{"formula": "AgSc3As2Se2", "sg": "P-4m2", "xc": "rMS-RPBEl", "electron effective mass m* [m_0]": 1.43}
{"formula": "CaY2AlO", "sg": "P4/mmm", "xc": "DFT (PBEsol)", "compression modulus [GPa]": 79}
{"formula": "Hf2TiAlC4", "sg": "Pmmm", "xc": "DFT (PBEsol)", "remark": "without LO-TO splitting", "ω_max(Γ) [cm^-1]": 710}
{"formula": "CdPbSSe", "sg": "P-6m2", "xc": "rev-vdW-DF2", "formation energy from the elements [eV/atom]": -0.57}
{"formula": "CaZnTe2", "sg": "P-31m", "xc": "r2SCAN meta-GGA", "formation energy from the elements [eV/atom]": -0.96}
{"formula": "VMo2TaS8", "sg": "Pmm2", "case": "+1.5% shear strain between [010] and [100]", "xc": "HSE06+D3(BJ)", "DOS near EF (about ±0.4 eV) [states/eV per atom]": 0.310, "energy relative to the unstrained structure [meV/atom]": 0.238, "shearing stress (τ) [GPa]": 0.297}
{"formula": "rhombohedral Ba2BiSbO6", "case": "-1% biaxial strain in the (0001) plane", "xc": "r2SCAN meta-GGA", "remark": "without LO-TO splitting", "ω_max(Γ) [cm^-1]": 698}
{"formula": "NiGaSn", "sg": "F-43m", "xc": "DFT (PBEsol)", "resistivity ρ at 300 K [uOhm cm]": 7.4}
{"formula": "CaCN2", "sg": "R-3m", "xc": "PET-OMAD-S (machine-learned potential)", "V/N [Å³ per atom]": 14.3, "measured": "volume = 14.54 Å³/atom (diffraction)"}
{"formula": "ordered Mg0.8Zn0.2Se", "sg": "I4/m", "xc": "WC", "calculated lowest direct band-gap energy E_dir [eV]": 1.508}
{"formula": "Zr2MoAu", "sg": "Fm-3m", "case": "+3% biaxial strain in the (001) plane, other dimensions held", "xc": "r2SCAN meta-GGA", "average nearest-neighbor distance [Å]": 2.973, "shortest Au–neighbor distance in the first coordination shell [Å]": 2.973, "longest Au–neighbour distance in the first coordination sphere [Å]": 2.973}
{"formula": "Ag4Pt2GaGe", "sg": "P-6m2", "case": "on the lattice of Mg4Pt2GaGe", "xc": "BLYP", "DOS near EF (about ±0.2 eV) [states/eV per atom]": 0.413}